First-principles data

We ran DFT-PBEsol on In2PdCoZr2Mg2 (P-4m2) and found that its V/N is 18 Å³/atom.
We ran DFT-PBEsol on In3Ir4Fe (P4/mmm) (+2.4% biaxial strain in the (001) plane) and found that its V/N is 16 Å³/atom.
When CrLaCl2F4 (I4/mmm) (no spin) is calculated with BLYP, the V/N is 24 Å³/atom.
We ran TM on SnInSb (P63mc) and found that its V/N is 28 Å³/atom.
We ran PET-OMAD-S (machine-learned potential) on gamma titanium monoaluminide and found that its V/N is 16 Å³/atom.
We ran PET-OMat-S (machine-learned potential) on Al2Ir3Mn (P-3m1) (at 20 GPa) and found that its V/N is 13 Å³/atom.
When zinc orthosilicate-V (Imma) is calculated with DFT-PBEsol, the V/N is 10 Å³/atom. As measured, it has a volume of 9.90 Å³/atom (diffraction).
When AuRuSc2 (Pm-3m) is calculated with DFT-PBEsol, the V/N is 17 Å³/atom.